Q: What does DFT (LDA) give for cubic Pb1 Te1 (space group Fm-3m)?
A: The volume is 32 Å^3/atom.
In experiments on it, the volume is 29.18 Å³/atom (diffraction).

Task: estimate the DFT (LDA) result for a sheet of C (-1% in-plane biaxial strain).
Answer: work function Φ 4.4 eV

Q: What does DFT-PBE give for hexagonal K5 Na1 Te3 (space group P-62m)?
A: The volume is 45 Å^3/atom.

Task: estimate the DFT-PBEsol result for orthorhombic ordered KCl0.6Br0.4 (space group Immm).
Answer: volume 32 Å^3/atom

Q: What does DFT-PBEsol give for SiO2 (space group P6322) (+2.4% biaxial strain in the (0001) plane, other dimensions held)?
A: The energy difference ΔE with respect to the unstrained lattice is 3.077 meV atom⁻¹ and the average in-plane stress (tensile positive) is 1.356 GPa.

Task: estimate the vdW-DF result for rhombohedral Lu1 Na1 O2 (space group R-3m) (P = 1.5 GPa).
Answer: calculated minimum direct energy gap 1.638 eV

Task: estimate the SevenNet-l3i5 (machine-learned potential) result for PbSi2Ge3 (space group I-4m2).
Answer: elastic tensor component C44 26.66 GPa

Q: What does DFT-PBE give for In2PSb (space group P4/mmm) (on the lattice of In2AsSb)?
A: The density of states N(E) averaged over approximately EF ± 0.2 eV is 0.603 states/eV per atom and the mean carrier speed at the Fermi energy is 7.220 10⁵ m/s.

Task: estimate the DFT-PBE result for monoclinic Ge1 O7 Si1 Y2 (space group Cm) (uniaxially strained by -1.5% along [001]).
Answer: volume 14 Å^3/atom

Q: What does vdW-DF-C09 give for Cd4SSe3 (space group P4/mmm)?
A: The volume is 22 Å^3/atom.

Task: estimate the DFT-PBE result for a sheet of Hf1 Te4 W1 (+1% in-plane biaxial strain).
Answer: lowest zone-center optical phonon frequency (negative if imaginary) 54.05 cm-1

Task: estimate the rigid-ion Morse (force field) result for Mg4ZnO5 (space group R-3m) (-1.5% uniaxial strain along [0001]).
Answer: energy difference ΔE with respect to the unstrained lattice 1.752 meV atom⁻¹ and uniaxial stress (tension positive) -3.962 GPa

Task: estimate the rev-vdW-DF2 result for trigonal Al1 In1 P1 Sb1 (space group P3m1) (-3% biaxial strain parallel to (11-20), zero out-of-plane strain).
Answer: density of states N(E) averaged over approximately EF ± 0.2 eV 0.114 states/eV per atom, energy difference ΔE with respect to the unstrained lattice 19.75 meV atom⁻¹ and average in-plane stress (tensile positive) -3.973 GPa

Task: estimate the AM05 result for rhombohedral Al1 O6 Sr2 Ta1 (space group R-3) (remark: doubtful: it includes the strain energy of another functional's geometry).
Answer: formation energy from the elements -3.1 eV/atom

Task: estimate the DFT-PBE result for triclinic Nb2 O10 Ta1 V1 (space group P1) ((010) in-plane biaxial strain of -4.5%).
Answer: lattice parameter a 5.262 Å, b-axis lattice constant 5.730 Å, lattice parameter c 6.347 Å, ρ_calc 5.202 g/cc, mean NN distance 1.810 Å and minimum first-shell distance around Nb 1.775 Å

Q: What does DFT-PBE give for monoclinic N4 P1 Sc5 (space group C2/m) (uniaxial strain ∥ [010]: -1.5%, transverse dimensions constant)?
A: The mean NN distance is 2.233 Å, the minimum first-shell distance around P is 2.534 Å and the distance from phosphorus to the furthest atom in its first coordination sphere is 2.556 Å.

Q: What does DFT (LDA) give for In3Al3N4As2 (space group P3m1)?
A: The formation energy from the elements is -0.4 eV/atom.

Q: What does PET-OMat-S (machine-learned potential) give for 6H-ZnSe (space group P6_3mc)?
A: The volume is 24 Å^3/atom.
Experiment gives ZnSe (F-43m) a volume of 22.55 Å³/atom (diffraction).

Q: What does LAK give for rhombohedral C1 Mo1 Si1 Zr1 (space group R3m)?
A: The density of states N(E) averaged over approximately EF ± 0.2 eV is 0.263 states/eV per atom and the mean carrier speed at the Fermi energy is 3.112 10⁵ m/s.

Q: What does HSEsol give for monoclinic Ge1 Si2 (space group C2/m)?
A: The calculated minimum direct energy gap is 1.168 eV.

Task: estimate the DFT-PBE result for tetragonal Nb1 O6 Pb2 Ti1 (space group P4/mmm) (P = 20 GPa).
Answer: ΔV/V -8.987 %

Task: estimate the DFT (r2SCAN) result for monoclinic Al1 Ga2 In3 S3 Se3 (space group Cm).
Answer: harmonic mean of the directional hole effective masses 0.396 mₑ

Task: estimate the rev-vdW-DF2 result for rhombohedral Br1 I1 Ni1 (space group R3m) ((0001) in-plane biaxial strain of +4.5%).
Answer: magnetic moment per atom 0.0 μB/atom

Q: What does PW91+SOC give for monoclinic Ag2 Au1 Cu3 Sn2 (space group Pm)?
A: The density of states N(E) averaged over approximately EF ± 0.2 eV is 0.267 states/eV per atom.

Task: estimate the DFT-PBE result for tetragonal Ag1 C1 Cd2 Cl1 (space group P4/mmm).
Answer: lowest zone-center optical phonon frequency (negative if imaginary) -71.72 cm-1

Task: estimate the DFT (LDA) result for delta-WC (remark: without LO-TO splitting).
Answer: top zone-centre optical mode 634 cm-1

Q: What does DFT-PBE give for rhombohedral Ag1 In1 O3 (space group R3m)?
A: The volume is 14 Å^3/atom.

Task: estimate the PET-OMAD-S (machine-learned potential) result for tetragonal ordered Hf0.5Zr0.5S2 (space group P-4m2).
Answer: lowest zone-center optical phonon frequency (negative if imaginary) -62.20 cm-1

Q: What does DFT-PBE give for monoclinic ordered TiSi0.5Ge0.5 (space group C2/m) ((001) in-plane biaxial strain of +2%)?
A: The lowest zone-center optical phonon frequency (negative if imaginary) is 17.25 cm-1.

Task: estimate the DFT-PBEsol result for W4MoN5 (space group P-6m2) (-2% biaxial strain in the (0001) plane).
Answer: calculated energy gap 0.0 eV

Task: estimate the HSE06@PBE result for hexagonal C1 Si1 (space group P-6m2) ((0001) in-plane biaxial strain of +3.6%).
Answer: calculated minimum direct energy gap 2.288 eV
In experiments on unstrained C1 Si1 (cubic, F-43m), the smallest direct gap is 6.0 eV (300 K).

Task: estimate the DFT-PBEsol result for monoclinic O4 Ta1 Y1 (space group P2_1) (+3.38% shear, axes [001] and [010]).
Answer: mean NN distance 2.034 Å, minimum first-shell distance around Ta 1.968 Å and distance from tantalum to the furthest atom in its first coordination sphere 2.193 Å